Computed values

According to SCAN, cubic RbPbBr3 in Pm-3m has a harmonic average of the effective mass of holes over crystal directions of 0.173 mₑ.
According to r2SCAN+rVV10, monoclinic TlAu3O6 in C2/m has a harmonic average of the effective mass of holes over crystal directions of 1.253 mₑ.
According to rSCAN, orthorhombic ordered GeS0.5Te0.5 in Pmc2_1 has a harmonic average of the effective mass of holes over crystal directions of 1.360 mₑ.
At the PBEsol level, monoclinic SnPb5O8 in P2/m shows a harmonic average of the effective mass of holes over crystal directions of 0.414 mₑ, an optical transition energy (median) of 5.196 eV and a mixing enthalpy with respect to Pbam Pb3O4 and Pbam Sn3O4 of -97.91 meV/atom.
According to r2SCAN+rVV10, a sheet of Hf2S3Se in Pm (2 layers) has a harmonic average of the effective mass of holes over crystal directions of 0.245 mₑ.
According to HISS, trigonal TlCrVI6 in P312 (remark: doubtful) has a harmonic average of the effective mass of holes over crystal directions of 0.358 mₑ.
At the r2SCAN+rVV10 level, an ultrathin sheet of monoclinic Bi2SSeI2 in Pm (1-layer slab) shows a harmonic average of the effective mass of holes over crystal directions of 0.893 mₑ.
According to HSE06, orthorhombic BaCaTi2O6 in Pmm2 has a harmonic average of the effective mass of holes over crystal directions of 1.203 mₑ.
At the TASK level, rhombohedral Ga2ScAlO6 in R3 shows a harmonic average of the effective mass of holes over crystal directions of 2.058 mₑ.
According to LDA, Sr2Ca2SiGe in Imma (remark: doubtful: the gap is so narrow that the bands may be inverted) has a harmonic average of the effective mass of holes over crystal directions of 0.311 mₑ.
At the r2SCAN+rVV10 level, orthorhombic ordered W0.5Mo0.5Te2 in Cmm2 (remark: doubtful) shows a harmonic average of the effective mass of holes over crystal directions of 1.460 mₑ.
At the vdW-DF2 level, monoclinic BaAuSbTe3 in P2_1/m (remark: doubtful: the gap is so narrow that the bands may be inverted) shows a harmonic average of the effective mass of holes over crystal directions of 0.977 mₑ.
According to PBEsol, orthorhombic AgSbS2 in Pnma has a harmonic average of the effective mass of holes over crystal directions of 1.677 mₑ, a modulus of rigidity (Hill average) of 15.08 GPa, a modulus of elasticity (Hill average) of 40.53 GPa, an isotropic Poisson ratio (VRH) of 0.344 and a polycrystalline P-wave velocity of 3.429 km s⁻¹.
At the r2SCAN level, tetragonal PdTl2BrCl5 in I4mm shows a harmonic average of the effective mass of holes over crystal directions of 1.170 mₑ.
At the PBEsol level, monoclinic MgZn3C4N8 in C2 (remark: doubtful) shows a harmonic average of the effective mass of holes over crystal directions of 1.494 mₑ.
According to r2SCAN, NiTaO4 in I41md has a harmonic average of the effective mass of holes over crystal directions of 2.676 mₑ and a maximum site-projected spin moment of 0.990 μ_B.
According to MS-PBEl, ZnP2 in Pna21 (remark: doubtful) has a harmonic average of the effective mass of holes over crystal directions of 0.431 mₑ. When ZnP2 (P21/c) is measured, the hole mass is 4.27 m_e (along a, exciton reflectivity and transmission spectra).
At the r2SCAN level, SrCaZrPbO6 in R3 (remark: doubtful) shows a harmonic average of the effective mass of holes over crystal directions of 1.974 mₑ and a mixing enthalpy with respect to R3 Ca2ZrPbO6 and R3 Sr2ZrPbO6 of 10.80 meV/atom.
At the vdW-DF level, trigonal YGaN2 in P3m1 (remark: doubtful) shows a harmonic average of the effective mass of holes over crystal directions of 1.676 mₑ.
According to HISS, Al5InAs6 in P31m has a harmonic average of the effective mass of holes over crystal directions of 0.298 mₑ and a mixing enthalpy with respect to P63mc InAs and P63mc AlAs of 2.676 meV/atom.
According to TM, a sheet of WMoS3Se in P2/m (1 layer) has a harmonic average of the effective mass of holes over crystal directions of 0.499 mₑ.
According to LDA+U, triclinic NbV3O10 in P1 (remark: doubtful) has a harmonic average of the effective mass of holes over crystal directions of 1.994 mₑ.
According to HLE17, monoclinic Ta2O5 in C2/m has a harmonic average of the effective mass of holes over crystal directions of 1.450 mₑ.
According to mBJ, monoclinic Li4ZrTiO6 in C2 (remark: doubtful) has a harmonic average of the effective mass of holes over crystal directions of 1.633 mₑ.
At the rMGGAC level, tetragonal BeHg2PbS4 in P-42m (remark: doubtful) shows a harmonic average of the effective mass of holes over crystal directions of 0.614 mₑ.
At the LDA level, monoclinic Ga6PAs5 in C2 shows a harmonic average of the effective mass of holes over crystal directions of 0.063 mₑ.
At the PBEsol level, monoclinic Rb6Tl3AsP2 in C2 shows a harmonic average of the effective mass of holes over crystal directions of 0.538 mₑ, a modulus of rigidity (Hill average) of 7.14 GPa, a modulus of elasticity (Hill average) of 18.67 GPa, a highest Gamma-point phonon wavenumber of the calculated cell of 235.8 1/cm, a mixing enthalpy with respect to Amm2 Rb2TlAs and Amm2 Rb2TlP of 0.225 meV/atom and an isotropic Poisson ratio (VRH) of 0.308.
At the PBEsol level, triclinic BaSiTe3 in P-1 (remark: doubtful) shows a harmonic average of the effective mass of holes over crystal directions of 0.396 mₑ.
According to PBEsol, GaAlPSb in Cm (remark: doubtful: the gap is so narrow that the bands may be inverted) has a harmonic average of the effective mass of holes over crystal directions of 0.209 mₑ.
At the TASK level, Li2Ba2SbBi in P-6m2 shows a harmonic average of the effective mass of holes over crystal directions of 0.302 mₑ.
According to TASK, orthorhombic ordered Hg0.5Zn0.5S in Pmc2_1 has a harmonic average of the effective mass of holes over crystal directions of 0.432 mₑ.
At the r2SCAN+D3(BJ) level, an ultrathin sheet of monoclinic GaS in C2/m (N = 2 layers) (remark: doubtful) shows a harmonic average of the effective mass of holes over crystal directions of 1.701 mₑ.